Computed values

When caesium ferrate (Pnma, orthorhombic) is calculated with r²SCAN+U, the shear modulus is 12 GPa and the elastic modulus (E) is 32 GPa.
When YZn11 (Pm-3m, cubic) is calculated with DFT (PBEsol), the formation enthalpy is -0.22 eV atom⁻¹.
When BiIrSe5Y (Pm, monoclinic) is calculated with r²SCAN+rVV10 (remark: the magnetic order is undecided), the maximum local magnetic moment is 0.07 μ_B, the μ0M is 0.00 T, the absolute DOS spin polarization at EF is 7 % and the min(E_non-FM) − EFM is 1 meV per magnetic atom.
We ran r²SCAN+U+rVV10 on MoO7W2 (P21/c, monoclinic) and found that its crystal density is 8.12 g/cm^3, its formation energy with respect to competing phases is 34 meV per atom and its total density of states (TDOS) at EF is 0.08 per eV per atom.
When In2SnTi (P-62m, hexagonal) is calculated with r2SCAN meta-GGA, the crystal density is 7.30 g/cm^3, the formation energy with respect to competing phases is 42 meV per atom, the cohesion energy is 3.36 eV atom⁻¹ and the total density of states (TDOS) at EF is 0.45 per eV per atom.
We ran r2SCAN meta-GGA on MgO2Zn (P3m1, trigonal) and found that its crystal density is 4.28 g/cm^3, its formation energy with respect to competing phases is 53 meV per atom and its cohesion energy is 4.47 eV atom⁻¹.
When As4Fe3Zn3 (C2/m, monoclinic) is calculated with r²SCAN+rVV10, the formation enthalpy is -0.08 eV atom⁻¹.
When BiCr2O5 (P21/c) is calculated with r2SCAN meta-GGA, the volume is 11.7 Å³/atom.
We ran r2SCAN meta-GGA on the (113) facet of AlFeMn2Ti2 (Cmcm, orthorhombic) and found that its E_surf is 2.07 J m⁻².
When chromium sesquiselenide (P-31c, trigonal) is calculated with r2SCAN meta-GGA, the r²SCAN-calculated μ_0M_s is 0.68 T.
When AlBiSn2 (R3m, rhombohedral) is calculated with r²SCAN+rVV10, the magnetization M is 0.00 μB/atom.
We ran r2SCAN meta-GGA on Sc2W (P-3, trigonal) (remark: the magnetic order is undecided) and found that its maximum local magnetic moment is 0.49 μ_B, its μ0M is 0.01 T, its absolute DOS spin polarization at EF is 3 % and its min(E_non-FM) − EFM is 0.0 meV per magnetic atom.
When K3Tl2Sn4 (Immm) is calculated with r2SCAN meta-GGA, the crystal density is 5.03 g/cm^3, the formation energy with respect to competing phases is 39 meV per atom and the cohesion energy is 2.39 eV atom⁻¹.
When CuPd2F6 (P21/c) is calculated with r2SCAN meta-GGA, the maximum local magnetic moment is 1.34 μ_B, the μ0M is 0.00 T and the min(E_non-FM) − EFM is -77 meV per magnetic atom.
When LiMn3O8Y (Cm, monoclinic) is calculated with r²SCAN+U, the crystal density is 4.50 g/cm^3 and the formation energy with respect to competing phases is 28 meV per atom.
We ran r2SCAN meta-GGA on Co4Sn (R-3m, rhombohedral) and found that its maximum local magnetic moment is 1.98 μ_B, its μ0M is 1.30 T, its absolute DOS spin polarization at EF is 68 % and its min(E_non-FM) − EFM is 46 meV per magnetic atom.
We ran r2SCAN meta-GGA on AlIr2Mn3 (Fd-3m, cubic) and found that its crystal density is 10.35 g/cm^3, its formation energy with respect to competing phases is 96 meV per atom, its cohesion energy is 5.08 eV atom⁻¹ and its total density of states (TDOS) at EF is 0.39 per eV per atom.
When AlNiSb (P-3m1, trigonal) is calculated with r²SCAN+rVV10, the magnetization M is 0.00 μB/atom.
When IrRh2Sn (Pmmn, orthorhombic) is calculated with r2SCAN meta-GGA, the shear modulus is 80 GPa and the elastic modulus (E) is 216 GPa.
We ran r²SCANh on Cs3Ge8Bi (Imm2) and found that its theoretical bandgap is 1.95 eV.
When Ca2Y3Co5C5 (P42) is calculated with r2SCAN meta-GGA, the magnetization M is 0.00 μB/atom.
When Ag3RuS8 (P2/m, monoclinic) is calculated with optB86b-vdW, the crystal density is 4.99 g/cm^3, the formation energy with respect to competing phases is 33 meV per atom and the total density of states (TDOS) at EF is 0.34 per eV per atom.
We ran r2SCAN meta-GGA on the (11-20) facet of CrMn3Te6 (P-31c, trigonal) and found that its E_surf is 0.40 J m⁻².
When ZrTiO4 (C2/m) is calculated with HSE06 hybrid DFT, the theoretical direct band gap is 5.11 eV. When ZrTiO4 (alloy, Pbcn) is measured, the band gap is 3.65 eV (diffuse reflectance at room temperature).
When MgO5SbSc (P21/c, monoclinic) is calculated with r²SCAN+rVV10, the formation enthalpy is -2.73 eV atom⁻¹.
When the (010) facet of CdFrNdPo2Te (Cmcm, orthorhombic) is calculated with r²SCAN+rVV10, the E_surf is 0.36 J m⁻².
We ran r²SCAN+rVV10 on LaMgO4Y (P21/c, monoclinic) and found that its volume is 13.3 Å³/atom.
We ran r²SCAN+rVV10 on As2Bi4S3 (C2/m, monoclinic) and found that its volume is 27.2 Å³/atom.
We ran r²SCAN+U on SrCa3Cr4O8 (P4/mmm) and found that its formation enthalpy is -2.57 eV atom⁻¹.
We ran r²SCAN+U on Al2Co5Fe2Li5O14 (P2/m, monoclinic) and found that its theoretical bandgap is 1.40 eV.
We ran r²SCAN+U on orthorhombic La2O5Ti and found that its volume is 15.5 Å³/atom. Experimentally, it has a volume of 15.46 Å³/atom (293 K, diffraction).
We ran r²SCAN+U on O24Ti15Y (P1, triclinic) and found that its crystal density is 4.38 g/cm^3 and its formation energy with respect to competing phases is 13 meV per atom.